DFT results

According to HISS, MgZn2In2O6 (space group R3m) (-2% biaxial strain in the (11-20) plane) has a computed smallest direct gap of 3.549 eV. According to evGW0@r²SCAN, Sr₂CaO₃ (space group No. 164) has a computed smallest direct gap of 5.814 eV. At the PET-MAD-S 1.6 (machine-learned potential) level, Pb2SnS2Se (space group I4/mmm) shows a bulk modulus of 54 GPa. At the PBEsol+SOC level, TiMo₂V (space group No. 216) shows a density of states within about 0.2 eV of the Fermi level of 1.317 states/eV per atom. According to r²SCAN, Zn2TiPbO6 (space group R3) has an electron effective mass of 0.44 electron masses. As measured, unstrained SrGeP2O8 (C2/c) has a volume of 12.17 Å³/atom (293 K, diffraction). According to GGA-PBEsol, SrGeP₂O₈ (space group No. 12) (uniaxially strained by -0.5% along [010]) has a volume of 12.2 Å³ per atom. According to GGA-PBEsol, ordered ZrTa₀.₅Nb₀.₅Ge (space group No. 71) ((001) plane strained biaxially by -1.5%) has a lowest optical phonon at the zone centre (negative if imaginary) of 119.2 cm⁻¹. At the HSE level, KSr₂O₆I (space group No. 148) shows a computed smallest direct gap of 5.056 eV. According to HSEsol, YC6 (space group R-3m) has a density of states within about 0.2 eV of the Fermi level of 0.177 states/eV per atom. According to r²SCAN+D3(BJ), InSbS₃ (space group No. 31) has a volume of 24.5 Å³ per atom. According to SevenNet-l3i5 (machine-learned potential), Zn₈AgAu (space group No. 10) has a lowest optical phonon at the zone centre (negative if imaginary) of 32.78 cm⁻¹. According to GGA-PBEsol, Au₂In₂Sb (space group No. 164) (uniaxially strained by -1.5% along [11-20]) (remark: doubtful: the k-mesh, or the interpolation on it, may be too coarse) has a uniaxial stress, positive in tension of 0.118 GPa. At the DFT-LDA level, HfZrRh2As2 (space group R3m) shows a formation energy of -1.02 eV per atom. According to PET-OMAD-S (machine-learned potential), ordered In₀.₂₅Ga₀.₂₅Al₀.₅Sb (space group No. 115) has an elastic constant C44 of 32.45 GPa, a Poisson's ratio (Hill average) of 0.275, a Vickers hardness (empirical estimate) of 3.786 GPa, a longitudinal speed of sound in a polycrystal of 4.029 km/s, a transverse speed of sound in a polycrystal of 2.244 km/s and an elastic Debye temperature of 238.8 K. In the lab, unstrained InSe (P-6m2) shows a band gap of 1.31 eV (4 K, near-band-edge photoluminescence peak). At the rev-vdW-DF2 level, epsilon-InSe (space group P-6m2) (-3% uniaxial strain along [0001]) shows a computed band gap of 0.00 eV. At the GGA-PBEsol level, AgNaSn2Cl6 (space group R3) shows a formation energy of -1.08 eV per atom.